Simulation summary

PBE predicts that CoMnP [Pnma] has a magnetic moment per atom of 0.97 Bohr magnetons per atom. Experimentally, CoMnP (Pnma) has a saturation moment per atom of 1.01 μB (powder, magnetization).
RPBE gives the (110) surface of PdNiAu2 [P4/mmm] (6.2 Å film) a magnetic moment per atom of 0.19 Bohr magnetons per atom.
LDA predicts that CuRh [P-6m2] has a magnetic moment per atom of 0.06 Bohr magnetons per atom.
r2SCAN gives CdEuInSb2 [P3m1] a magnetic moment per atom of 1.39 Bohr magnetons per atom.
r2SCAN predicts that the (010) surface of Li2VO3 [Cc] (8.5 Å film) has a magnetic moment per atom of 0.17 Bohr magnetons per atom.
PBEsol gives a (110)-oriented surface of AlCo2Fe [Fm-3m] (slab thickness = 6.0 Å) a magnetic moment per atom of 1.22 Bohr magnetons per atom.
PBE+D3(BJ) gives a sheet of O1-CoO2 [P-3m1] (1 layer) a magnetic moment per atom of 0.33 Bohr magnetons per atom.
PBEsol gives a (100)-oriented surface of LiFeAs (lithium iron arsenide) [P4/nmm] (slab thickness = 5.7 Å) a magnetic moment per atom of 0.52 Bohr magnetons per atom.
revPBE gives CrF6Rb2 [Fm-3m] a magnetic moment per atom of 0.22 Bohr magnetons per atom.
LDA predicts that GaMn2Si [Pmn21] has a magnetic moment per atom of 0.97 Bohr magnetons per atom.
HSE06 predicts that CrGeTe3 [R-3] has a magnetic moment per atom of 0.60 Bohr magnetons per atom. In the lab, CrGeTe3 (R-3) shows a saturation moment per atom of 0.6 μB (layered van der Waals honeycomb, single crystal, 2 K, isothermal magnetization).
vdW-DF gives the (110) surface of CsCl-type CoSi [Pm-3m] (11.7 Å film) a magnetic moment per atom of 0.20 Bohr magnetons per atom.
LDA gives the (100) surface of Ni2MnGa [I4/mmm] (3.7 Å film) a magnetic moment per atom of 1.14 Bohr magnetons per atom.
rev-vdW-DF2 predicts that an ultrathin sheet of I6Na2Re [R-3] (2L) has a magnetic moment per atom of 0.33 Bohr magnetons per atom.
PBEsol predicts that CoFePt2 [Pmmm] has a magnetic moment per atom of 1.38 Bohr magnetons per atom.
PBEsol gives a (010)-oriented film of NbV (~14 Å thick ({110} of the parent cubic lattice), outermost V replaced by Cr) a magnetic moment per atom of 0.07 Bohr magnetons per atom.